Calculated properties

With GGA-PBEsol, we obtain for ordered BaZr0.5Ti0.5O3 (space group P4/mmm) a computed direct band gap of 1.989 eV.

Calculations on PrZn5 (space group P6/mmm) with GGA-PBEsol yield a magnetic moment of 0.43 μB per atom.

Calculations on Ba5Fe2Cr3O14 (space group Cm) with PBE+U yield an a-axis length of 10.05 Å, a lattice parameter b of 5.809 Å, a c lattice constant of 12.05 Å and a β angle of the conventional unit cell of 91.20 °.

With PET-OMAD-S (machine-learned potential), we obtain for ordered ZnS0.4Te0.6 (space group R3m) a V/N of 24.4 Å³ per atom.

Calculations on NbS2Cl2 (space group C2/m) (ε_[001] = -2.4%, uniaxial) with GW (G0W0 from PBEsol) yield a computed band gap of 2.34 eV. In experiments on unstrained NbS2Cl2 (C2/m), the band gap is 1.89 eV (single crystal, 298 K, indirect, optical absorption).

With SCAN, we obtain for Co2Pd (space group I4/mcm) (in the Co2Cu lattice) a N(E) within ~0.2 eV of EF of 0.924 states/eV per atom, a spin polarisation near the Fermi level of -73.40 % and a maximum atom-resolved spin moment of 1.967 μB.

Calculations on Th2N2S (space group I4/mmm) with r²SCAN yield an effective mass of electrons of 0.87 m_e.

Calculations on Zn2C (space group Fm-3m) with r²SCAN yield a V/N of 11.5 Å³ per atom.

Calculations on YGaAlN3 (space group Cm) (+1.5% strain along the [001] axis, no transverse cell relaxation) with PET-MAD-S 1.6+D3(BJ) (machine-learned potential) yield an E(ε) − E(0) of 2.433 meV per atom and a tension-positive uniaxial stress of 4.012 GPa.

With GLLB-SC, we obtain for a sheet of W2MoSe6 (on the lattice of W2MoS6) (remark: doubtful) an effective mass of electrons of 0.52 m_e.

Calculations on InN ((0001) in-plane biaxial strain of -0.75%) with PET-OMAD-S (machine-learned potential) yield an E(ε) − E(0) of 1.255 meV per atom and a mean in-plane normal stress in the tension-positive convention of -1.745 GPa.

Calculations on ordered Sr0.5Ca0.5CuO2 (space group P4/mmm) ((001) in-plane biaxial strain of +1%) with GGA-PBEsol yield a V/N of 12.4 Å³ per atom.

With r²SCAN, we obtain for GdScTe2 (space group R-3m) (ε_[1-100] = +0.8%, uniaxial) an average Fermi velocity of 4.628 10⁵ m/s and a maximum atom-resolved spin moment of 6.840 μB.

Calculations on GaAlN2 (space group P3m1) with revPBE yield a computed band gap of 3.11 eV.

With LDA, we obtain for MoVN2 (space group P4/mmm) (remark: doubtful) a maximum atom-resolved spin moment of 0.000 μB.

With PBEsol+D3(BJ), we obtain for Al2S3 (space group R3) a computed direct band gap of 2.040 eV. Measurements on Al2S3 (α, P61) find a band gap of 4.1 eV (300 K).

Calculations on SnO2 (space group R32) with HSE yield a computed direct band gap of 3.720 eV. In the lab, SnO2 (rutile, P42/mnm) shows a band gap of 3.8 eV (powder, UV-vis-NIR diffuse reflectance).

With RPBE, we obtain for WO3 (space group P-421m) (remark: doubtful: it includes the strain energy of another functional's geometry) a formation enthalpy of -2.02 eV per atom. Experimentally, WO3 (P21/c) has a formation enthalpy of -842.9 kJ/mol, or -2.184 eV/atom.

Calculations on a sheet of ZrSnSe4 (+2.4% uniaxial strain in its plane, at right angles to a shortest lattice vector) with GGA-PBE yield a resulting in-plane strain in the transverse direction of -0.838 %.

Calculations on La2YLuO6 (space group Pm) with r²SCAN yield a hole effective mass mh* harmonically averaged over directions of 1.832 m_e.

With HSE, we obtain for Ba2MnHgS4 (space group P4/mmm) (+1.5% shear deformation between [100] and [001]) a computed band gap of 0.00 eV.

With PBE+U, we obtain for KBa2Fe3O6 (space group Fmmm) a formation enthalpy of -1.96 eV per atom.

Calculations on Ti2Pt2GeSi (space group Pmn21) with SevenNet-0 (machine-learned potential) yield a V/N of 15.5 Å³ per atom.

Calculations on wurtzite CdSe (space group P63mc) (from an initial WZ structure) with LDA yield a V/N of 26.9 Å³ per atom. As measured, it has a volume of 28.05 Å³/atom (diffraction).